Calculated properties

Na2Sm3Hg2Tl2 (I4/mmm) by r2SCAN -> volume 27.9 Å³ per atom
Pd2TeCl2 (Ibam) by derived from perturbation theory for the dielectric response (r²SCAN) -> difference between the two largest principal indices 0.797
beta-Rh2O3 by r2SCAN -> density 8.13 g/cm³, energy above competing phases -33 meV/atom, cohesive energy 4.77 eV/atom; vs experimental value: density = 8.19 g/cm³ (III, orthorhombic, X-ray density, metastable at room temperature, X-ray diffraction)
NaAcBi2Te (P4/nmm) by r²SCAN, from the optical spectrum -> plasma energy of the free electrons 5.50 eV
BAsO3 (P213) by r2SCAN (remark: without LO-TO splitting) -> highest zone-center phonon 1396 cm⁻¹
RbPd2As2 (C2/m) by phonons alone in r²SCAN, at 300 K -> mean free path of electrons at 300 K in r2SCAN 5.9 nm
TlAgSe (Pnma) by r2SCAN -> density 8.74 g/cm³, energy above competing phases -10 meV/atom, cohesive energy 2.81 eV/atom; vs experimental value: density = 8.93 g/cm³ (TiNiSi type, X-ray diffraction)
MoO3·H2O (P21) by r²SCAN+D4 -> computed band gap 2.35 eV
BaCuSi2As3 (P-62m) by r2SCAN -> volume 25.7 Å³ per atom
Li15Cu8Ge6 (R-3m) by BEEF-vdW -> volume 13.6 Å³ per atom
TiSb2O6 (P3) by r²SCAN+rVV10 -> holes' distance to the next band at their edge 1.92 eV, electrons' least distance to the next band, among the states near their edge 0.72 eV, holes' least distance to the next band, among the states near their edge 1.82 eV
HfSe2 (P-3m1) by HSE06+D3 -> magnetic moment 0.00 μB per atom
LuScO2I2 (Pma2) by optB86b-vdW -> magnetic moment 0.00 μB per atom
vacancy-ordered double perovskite Rb2PtBr6 by r²SCAN+rVV10 -> volume 30.8 Å³ per atom
GaAlTe2 (R3m) by r²SCAN+D4 -> formation energy -0.44 eV per atom
SrHCl (P4/nmm) by HSE06 -> computed least direct gap 5.04 eV
Li3VS4 (I-42m) by r2SCAN (remark: without LO-TO splitting) -> highest zone-center phonon 480 cm⁻¹
CaRu2P2 (I4/mmm) by PBEsol -> resistivity at 300 K of a square wire 8 nm wide 28.2 μΩ cm
wurtzite InAs (P63mc) by r²SCAN+rVV10 -> density 5.60 g/cm³, energy above competing phases 7 meV/atom, cohesive energy 3.21 eV/atom; vs experimental value: InAs (cubic, F-43m): density = 5.67 g/cm³ (298 K); InAs (zinc blende, F-43m): cohesive energy = 549 kJ/mol
Zr4C3O (Pm-3m) by phonons alone in r²SCAN, at 300 K -> mean free path of electrons at 300 K in r2SCAN 7.5 nm
PdSeS (Pca21) by HSE06 -> computed band gap 1.16 eV; vs experimental value: PdSeS (alloy, Pbca): band gap = 0.65 eV
TaRh2B2 (P31) by r2SCAN -> spin polarisation of the current, negative for the minority spin 0.0 %, lowest plasma frequency of any direction 1.66 eV, highest plasma frequency of any direction 1.89 eV, resistivity times mean free path 33.4 10⁻¹⁶ Ω m², resistivity times mean free path, along the best axis 29.6 10⁻¹⁶ Ω m², resistivity times mean free path, along the worst axis 35.8 10⁻¹⁶ Ω m²
NaOH (P4/nmm) by HSE06 -> computed least direct gap 4.99 eV
Li3MgTaO5 (Cm) by the Bethe-Salpeter equation (on r²SCAN's bands) -> binding energy of the lowest singlet exciton by the Bethe-Salpeter equation 1.307 eV, height of the first bright exciton above the lowest singlet 0.000 meV, separation of the lowest singlet from the first that isn't dark 0.000 meV, total oscillator strength of the first bright exciton 0.18 per nm³, best-polarised oscillator strength of the first bright exciton 0.5 per nm³, height of the lowest singlet exciton above the lowest triplet 151.6 meV
DyAu2Al2 (P4/nmm) by r2SCAN -> volume 19.3 Å³ per atom
KMgH3 (Pm-3m) by HSE06+D3 -> computed least direct gap 6.22 eV, density 1.84 g/cm³, energy above competing phases -20 meV/atom
Cs2InBiH2 (Imm2) by r²SCAN+rVV10 with independent particles and r²SCAN+rVV10's gap -> electronic permittivity by independent particles 6.96, spread of the onset of absorption between polarisations 0.39 eV
Li2MgPdO3 (Pmmn) by r2SCAN -> density 4.47 g/cm³, energy above competing phases 38 meV/atom, cohesive energy 4.38 eV/atom
LaGeBr (P4/nmm) by r²SCAN+rVV10 -> computed band gap 0.00 eV
RbTaO2(OH)2 (Pmn21) by r2SCAN -> density 5.65 g/cm³, energy above competing phases 10 meV/atom, cohesive energy 5.26 eV/atom
YZrSi (P4/nmm) by r2SCAN -> largest atomic moment 0.08 μB, magnetisation 0.00 T, size of the spin polarisation at Fermi level 14 %
SbSeBr (Pnma) by vdW-DF-cx -> density 5.53 g/cm³, energy above competing phases -41 meV/atom; vs experimental value: density = 5.57 g/cm³ (298 K, X-ray)